1. K3WP3 in P213: r2SCAN+rVV10 mean atomic volume 29.9 Å3/atom
2. Na₅GdO₄ (sodium gadolinium oxide) in Pmmn, no. 59: r²SCAN mean atomic volume 16.2 Å3/atom
3. AgCdInS₃ (silver cadmium indium sulfide) in R3m, no. 160: r²SCAN mean atomic volume 23.0 Å3/atom
4. Ho2Ni2Al in Immm: r²SCAN mean atomic volume 18.2 Å3/atom
5. Ni2TiAl in P63/mmc: r²SCAN mean atomic volume 13.1 Å3/atom
6. Ni3Cu2Be4Zn2 in I4/mmm, no spin: r²SCAN mean atomic volume 10.0 Å3/atom
7. CsSn₂O₂F₅ in Cmmm, no. 65: r2SCAN+rVV10 mean atomic volume 18.4 Å3/atom
8. Sc2MgZrAs4 in Cmmm: r²SCAN mean atomic volume 20.7 Å3/atom
9. TlAl₄P₃S₂ in P-4m2, no. 115: rev-vdW-DF2 mean atomic volume 21.8 Å3/atom
10. LiBaHTe in P3m1, no. 156: r2SCAN+rVV10 mean atomic volume 23.4 Å3/atom
11. InAlS₃ (indium aluminum sulfide) in Cmc2₁, no. 36: HSE mean atomic volume 24.3 Å3/atom
12. Ta₂NbBi intermetallic in P4/mmm, no. 123: r2SCAN+rVV10 mean atomic volume 21.8 Å3/atom
13. HoThAl₄ intermetallic in I-4m2, no. 119: r²SCAN mean atomic volume 23.0 Å3/atom
14. CsBa₂Br₅ (cesium barium bromide) in P2₁/c, no. 14: r2SCAN+rVV10 mean atomic volume 36.7 Å3/atom [measured: volume 37.36 Å³/atom (diffraction)]
15. BaAl₂ intermetallic in Imma, no. 74: r²SCAN mean atomic volume 27.2 Å3/atom
16. In(OH)₂F in Cc, no. 9: r²SCAN mean atomic volume 10.6 Å3/atom
17. kesterite Cu₂ZnGeS₄: HSE06+D3 mean atomic volume 18.1 Å3/atom
18. Cs₂Mg(OCN)₄ in I-42m, no. 121: r²SCAN mean atomic volume 35.5 Å3/atom
19. Pb₃CdF₈ (lead cadmium fluoride) in Pm-3m, no. 221: r²SCAN mean atomic volume 16.1 Å3/atom
20. Ba₃Ca₂Si₂N₆ in C2/c, no. 15: r²SCAN mean atomic volume 17.2 Å3/atom
21. Zr2Ir in I4/mcm: GGA-PBE mean atomic volume 20.4 Å3/atom
22. ordered Ba₀.₇₅Sr₀.₂₅Al₂ in P4/mmm, no. 123: r²SCAN mean atomic volume 29.1 Å3/atom
23. MgIrSn intermetallic in P4/nmm, no. 129: r²SCAN mean atomic volume 20.9 Å3/atom
24. SrSnAs₂ (strontium tin arsenide) in I4/mcm, no. 140: r2SCANh mean atomic volume 26.2 Å3/atom
25. Li3PO4 in P63mc: r2SCAN+rVV10 mean atomic volume 9.5 Å3/atom [measured: Li3PO4 (Pnma): volume 9.89 Å³/atom (diffraction)]
26. LaIr₂Al₂ intermetallic in P4/nmm, no. 129: GGA-PBE mean atomic volume 19.1 Å3/atom
27. LaYS₃ (lanthanum yttrium sulfide) in Pnma, no. 62: r2SCAN+rVV10 mean atomic volume 25.1 Å3/atom
28. ZrPdAu in Fdd2: r2SCAN+rVV10 mean atomic volume 17.8 Å3/atom
29. CaBe2As2 in P-3m1: r2SCAN+rVV10 mean atomic volume 17.5 Å3/atom
30. L12 ScPd3 in Pm-3m: r²SCAN mean atomic volume 15.7 Å3/atom [measured: volume 15.50 Å³/atom (diffraction)]
31. alpha-NaAlO2 in R-3m: r²SCAN mean atomic volume 9.3 Å3/atom
32. NaPaF₆ (sodium protactinium fluoride) in P4₂/m, no. 84: r²SCAN mean atomic volume 14.1 Å3/atom